Computed values

SrZnO2 [Pnma] (at 8 GPa) was studied in r²SCAN+D3(BJ), where its V/N equals 12.4 Å³ per atom. Measurements on SrZnO2 (Pnma) at ambient pressure find a volume of 13.90 Å³/atom (diffraction).
Hg7Se6Te [R3m] (at 1.5 GPa) was studied in r²SCAN, where its V/N equals 29.5 Å³ per atom.
Within B1WC, AlPS2Se2 [P1] is found to have a V/N of 23.7 Å³ per atom.
Hf3S2SeTe3 [R3] (-2% biaxial strain in the (0001) plane) was studied in HSE06+D3(BJ), where its V/N equals 24.4 Å³ per atom.
SrZn4Pd [P-6m2] was studied in r²SCAN, where its V/N equals 18.3 Å³ per atom.
Within HSE06, BaPtZn3 [I4mm] is found to have a V/N of 22.0 Å³ per atom.
Nb3In [Pm-3n] (-1% biaxial strain in the (110) plane) was studied in GGA-PBEsol, where its V/N equals 18.2 Å³ per atom. Measurements on unstrained Nb3In (Pm-3n) find a volume of 18.64 Å³/atom (diffraction).
Within SevenNet-0 (machine-learned potential), Heusler TiCo2Al [Fm-3m] (+3.6% biaxial strain in the (001) plane) is found to have a V/N of 12.7 Å³ per atom.
Within r²SCAN+D3(BJ), InPS4 [I222] is found to have a V/N of 25.4 Å³ per atom. Experimentally, InPS4 (I-4) has a volume of 23.87 Å³/atom (diffraction).
Within HSE06, SrCaZr2N4 [P4mm] is found to have a V/N of 16.4 Å³ per atom.
LaPdGe [P63/mmc] was studied in GGA-PBEsol, where its V/N equals 22.3 Å³ per atom.
Within r²SCAN, Al7P2As3Sb2 [R3m] is found to have a V/N of 23.9 Å³ per atom.
Within PET-OMat-S (machine-learned potential), VPtGe [P21/m] (+4.5% biaxial strain in the (100) plane) is found to have a V/N of 15.3 Å³ per atom.
Within PET-OMat-S (machine-learned potential), Ni2GeSb [P-6m2] is found to have a V/N of 15.8 Å³ per atom.
Within TPSS, Ta2NbRu [Fm-3m] is found to have a V/N of 16.6 Å³ per atom.
Mo3S2Se3Te [Cm] was studied in r²SCAN+D3(BJ), where its V/N equals 20.4 Å³ per atom.
Within r²SCAN, CaAuAl4Ge2 [R-3m] is found to have a V/N of 20.3 Å³ per atom.
Within r²SCAN+D3(BJ)-ATM, defect stannite zinc indium selenide [I-42m] is found to have a V/N of 27.1 Å³ per atom. When ZnIn2Se4 (I-4) is measured, the volume is 26.60 Å³/atom (diffraction).
Within r²SCAN, HfIrCuIn [F-43m] is found to have a V/N of 16.7 Å³ per atom.
Within r²SCAN, Ti4AuSiN2 [P-6m2] is found to have a V/N of 12.8 Å³ per atom.
Ba3LaO4 [C2/m] (-4.5% biaxial strain in the (001) plane) was studied in WC, where its V/N equals 18.4 Å³ per atom.
YCuInAl4 [P4/mmm] was studied in r²SCAN, where its V/N equals 18.8 Å³ per atom.
ordered BeMg0.5Cd0.5Se2 [I-4] was studied in PET-OMat-S (machine-learned potential), where its V/N equals 22.2 Å³ per atom.
Within SevenNet-l3i5 (machine-learned potential), 10H-silicon carbide [P3m1] (-0.5% uniaxial strain along [0001]) is found to have a V/N of 10.5 Å³ per atom. In the lab, unstrained SiC (P3m1) shows a volume of 10.34 Å³/atom (diffraction).